Calculated properties

DFT-HSE06 run on CdPb4STe4 (R-3m), [1-100] axis strained uniaxially by +2% finished: lattice constant a = 4.528 Å, lattice constant c = 54.29 Å, density = 7.773 g/cm³, mean distance to the nearest neighbour = 3.090 Å, shortest distance from S to its first shell of neighbours = 3.006 Å, longest distance from S to its first shell of neighbours = 3.103 Å
DFT (LDA) run on BaSO4 (I4_1/amd) finished: volume = 15 Å³ per atom [measured: BaSO4 (Pnma): volume 14.44 Å³/atom (diffraction)]
DD-RSH-CAM run on CdZnSeTe (R3m), -0.8% biaxial strain in the (10-10) plane finished: calculated band gap = 1.8 eV
DFT-PBEsol run on CaSb2SnO6 (R3) finished: volume = 16 Å³ per atom
GW (G₀W₀@PBEsol) run on Pt (Im-3m) finished: density of states within about 0.2 eV of the Fermi level = 0.914 states/eV per atom, mean Fermi velocity = 7.173 10⁵ m/s
HISS run on AlCu (Pm-3m), +2.4% (001) biaxial strain finished: density of states within about 0.2 eV of the Fermi level = 0.219 states/eV per atom, mean Fermi velocity = 10.60 10⁵ m/s, mean in-plane stress, positive in tension = -0.423 GPa
DFT-r2SCAN run on Al2AgCuCo4 (Cmmm) finished: net moment = 0.8 μB per atom
DFT-PBEsol run on RhMoZr2 (P4/mmm) finished: elastic Debye temperature = 304.1 K